Computed values

As measured, InN (P63mc) has a volume of 15.39 Å³/atom (diffraction). Calculations on InN with r²SCAN+D4 yield a volume of 15.5 Å³/atom.

With HSE06@PBE, we obtain for SnSi4 (space group Cm) (+1% biaxial strain in the (010) plane, other dimensions held) a theoretical smallest direct gap of 1.044 eV.

Calculations on Zr$_4$Fe$_6$AlSb (space group P$\bar{3}$m1) (ferromagnetically ordered) with LDA yield a net moment of 0.59 μB/atom.

Calculations on CoPd$_2$Ni (space group P4/mmm) (under biaxial strain of +3% in the (110) plane) with LDA yield a theoretical band gap of 0.00 eV.

In the lab, unstrained SiO2 (P41212) shows a volume of 14.27 Å³/atom (diffraction). With PET-OMAD-S (machine-learned potential), we obtain for low cristobalite (SiO$_2$) (uniaxial [110] strain of +1%) a volume of 15.1 Å³/atom.

With B3LYP, we obtain for ZnSnN2 (space group P3m1) (remark: doubtful: the k-mesh, or the interpolation on it, may be too coarse) a theoretical smallest direct gap of 0.458 eV.

Calculations on TaNbW$_2$S$_4$Se$_4$ (space group P$\bar{6}$m2) (under biaxial strain of +1.6% in the (0001) plane) with optB88-vdW (remark: doubtful: it includes the strain energy of another functional's geometry) yield an energy relative to the unstrained cell of -6.564 meV/atom.

With revPBE, we obtain for HfZrRuN3 (space group P21/m) a volume of 11.7 Å³/atom.

Calculations on pyrochlore La$_2$Ti$_2$O$_7$ (space group Fd$\bar{3}$m) (uniaxial [110] strain of +3%) with GGA-PBE yield an energy relative to the unstrained cell of 7.453 meV/atom and a uniaxial stress, positive in tension of 6.088 GPa.

Calculations on Cs$_2$Pb$_2$Cl$_3$Br$_3$ (space group Pmmm) (uniaxial [010] strain of +2.4%) with GGA-PBEsol yield a longest distance from Cl to its first shell of neighbours of 2.788 Å and a mean transverse strain of -0.251 %.

With GGA-PBE, we obtain for RuCoNi2Al4 (space group R-3m) (-0.8% biaxial strain in the (0001) plane) a density of states within about 0.2 eV of the Fermi level of 0.476 states/eV per atom, a spin polarisation near the Fermi level of 10.17 %, a largest spin moment on one atom of 0.727 μB, an energy relative to the unstrained cell of 1.936 meV/atom and a mean in-plane stress, positive in tension of -3.027 GPa.

Calculations on K$_2$TaNbO$_6$ (space group R3m) (under biaxial strain of +0.75% in the (0001) plane) with GGA-PBE yield a volume of 13.4 Å³/atom.

Calculations on Zr$_2$SSe$_3$ (space group P3m1) with MACE-MPA-0+D3(BJ) (machine-learned potential) yield an energy of formation of -1.43 eV/atom.

With MACE-MPA-0 (machine-learned potential), we obtain for Sc$_4$AlN$_5$ (space group R$\bar{3}$m) (remark: without LO-TO splitting) a top optical phonon of 670 cm-1.

With GGA-PBEsol, we obtain for HfTa2W2Cr (space group C2/m) (on the lattice of TiTa2W2Cr) a mean distance to the nearest neighbour of 2.670 Å and a mean distance from the Hf site to its 6 nearest neighbours of 2.579 Å.

With MACE-MPA-0 (machine-learned potential), we obtain for TaSbO$_5$ (space group I4mm) (at 20 GPa) a volume of 16.3 Å³/atom.

Calculations on tetragonal KNbO$_3$ with GGA-PBEsol yield an energy relative to the Pm-3m structure of -4.50 meV/atom.

With GGA-PBE, we obtain for CaCN$_2$ (space group R$\bar{3}$m) a theoretical band gap of 3.58 eV.

Calculations on MoNiSiGe (space group Pmm2) with GGA-PBE yield a density of 7.784 g/cm³, a mean distance to the nearest neighbour of 2.552 Å, a lattice constant a of 3.221 Å, a lattice constant b of 3.971 Å, a lattice constant c of 12.77 Å and a mean distance from the Ni site to its 14 nearest neighbours of 2.776 Å.

With PET-OMat-S (machine-learned potential), we obtain for In2AuSb3 (space group Cm) (Cm order) a bulk modulus of 41 GPa.

Calculations on Zr$_2$InTe$_3$ (space group P$\bar{3}$m1) with PET-OMat-S (machine-learned potential) yield an energy of formation of -0.61 eV/atom.

With PBE+D3(BJ), we obtain for CdBiO$_2$Cl (space group P2$_1$/m) (uniaxial [001] strain of -0.5%) an energy relative to the unstrained cell of 0.115 meV/atom and a uniaxial stress, positive in tension of -0.325 GPa.

With GGA-PBEsol, we obtain for Al2AsSb (space group Pmm2) a volume of 20.3 Å³/atom.

Experiment gives NaCu3F7 (C2/c) a = 12.124, b = 7.344, c = 6.924 Å (diffraction structure refinement, on the paper's own axes). Calculations on NaCu$_3$F$_7$ (space group C2/c) (under biaxial strain of -3% in the (010) plane) with GGA-PBE (remark: doubtful) yield a lattice constant a of 11.94 Å, a lattice constant b of 7.734 Å, a lattice constant c of 6.826 Å, a density of 4.215 g/cm³, a mean distance to the nearest neighbour of 1.944 Å and a shortest distance from F to its first shell of neighbours of 1.900 Å.

With GGA-PBEsol, we obtain for ZnAl$_2$O$_4$ spinel (under biaxial strain of +2.4% in the (001) plane) (remark: doubtful) a hole mass (harmonic mean over directions) of 1.141 m_e.

With GGA-PBE, we obtain for CaLiSi (space group P4/nmm) (remark: doubtful: it includes the strain energy of another functional's geometry) an energy of formation of -0.30 eV/atom.

With r²SCAN, we obtain for Fe$_2$Ga$_2$SiO$_8$ (space group C2/m) a largest spin moment on one atom of 4.150 μB.

With GFN1-xTB (tight binding), we obtain for beta-tin Si a density of states within about 0.2 eV of the Fermi level of 0.524 states/eV per atom and a mean Fermi velocity of 8.162 10⁵ m/s.

Calculations on SrHfCl$_2$ (space group P$\bar{3}$m1) with PET-MAD-S 1.6 (machine-learned potential) yield a lowest optical phonon at the zone centre (negative if imaginary) of 61.45 cm⁻¹.

Calculations on a two-dimensional (2D) nanosheet of Bi$_3$SbTe$_6$ with GGA-PBEsol yield a lattice constant a of 4.307 Å, a lattice constant b of 7.478 Å, a mean distance to the nearest neighbour of 3.037 Å, a height between the outermost atoms of 7.483 Å, a shortest distance from Bi to its first shell of neighbours of 3.021 Å and a longest distance from Bi to its first shell of neighbours of 3.238 Å.

With GGA-PBEsol, we obtain for SrMgCl4 (space group P4/mmm) a volume of 24.4 Å³/atom.

Calculations on W$_2$Mo$_2$S$_7$Se (space group P3m1) (under biaxial strain of -1% in the (0001) plane) with HSE06@PBE yield a theoretical band gap of 1.17 eV.